Na3TeF (Pm-3m), +3.6% uniaxial strain along [111] by r2SCAN+D4 => mean atomic volume 20.6 Å3/atom
BaPb4SnS6 (C2/m) by PET-MAD-S 1.6 (machine-learned potential) => polycrystalline transverse sound velocity 1.950 km s⁻¹, elastic Debye temperature θ_D 214.3 K
Na5KH4F2 (#8) by r2SCAN => largest normal-mode wavenumber at the simulation cell's Brillouin-zone center 958.9 1/cm, energy of mixing ΔE_mix (reference states: K3H2F and Na3H2F, both in space group P-3m1) 25.52 meV/atom
CdPdY2 (#123) by PBEsol => C13 63.23 GPa, C33 93.59 GPa, C44 35.11 GPa, directionally averaged bare plasma frequency 4.335 eV, intraband plasma frequency ω_p (E ∥ ab) 4.494 eV, ħω_p,c 3.998 eV
VSc2PO8 (#119) by PBEsol => ΔE_f -2.99 eV per atom
BiNiBaO6 (#149) by PBEsol => magnetic moment per atom 0.11 μB/atom
ZrCuSn (P63mc), +1.5% biaxial strain in the (0001) plane, other dimensions held by HSE06 => lowest zone-centre optic mode frequency (negative when imaginary) 81.54 1/cm
Zn4S3Se (#38) by r2SCAN => mean atomic volume 20.3 Å3/atom
Si (#206), external pressure of 4.5 GPa by PET-MAD-S 1.6 (machine-learned potential) => mean atomic volume 17.5 Å3/atom [experiment: Si (Ia-3) at ambient pressure: volume = 18.26 Å³/atom (diffraction)]
Pb2Cu2ScCa (#164), biaxially strained by +1.5% in the (0001) plane by HSE06 => lowest zone-centre optic mode frequency (negative when imaginary) 57.03 1/cm
Al2SSe2 (#9), biaxially strained by +2% in the (010) plane by PBEsol => energy relative to the unstrained structure 3.881 meV/atom, average in-plane stress (σ_xx + σ_yy)/2 (tensile > 0) 1.275 GPa
Zn3MgNa2K2P4 (#42), uniaxial [100] strain of +1% by PBEsol => energy relative to the unstrained structure 0.507 meV/atom, longitudinal stress in uniaxial tension (+) or compression (−) 0.761 GPa
LaPd2Sn (R-3m) by r2SCAN => calculated E_gap 0.00 eV
LiY2AuO2Te2 (P-4m2), +1.6% uniaxial strain along [100] by SCAN => energy relative to the unstrained structure 1.891 meV/atom, longitudinal stress in uniaxial tension (+) or compression (−) 1.916 GPa
YCuTe2 (#122) by SCAN+rVV10 (remark: doubtful: it includes the strain energy of another functional's geometry) => ΔE_f -0.75 eV per atom
MoMgO4 (#15) by LDA => calculated E_gap 2.68 eV [experiment: MoMgO4 (C2/m): optical gap = 4.97 eV (the energy at which the edge's Urbach tails converge, from 100 to 500 K, by optical absorption, on a single crystal)]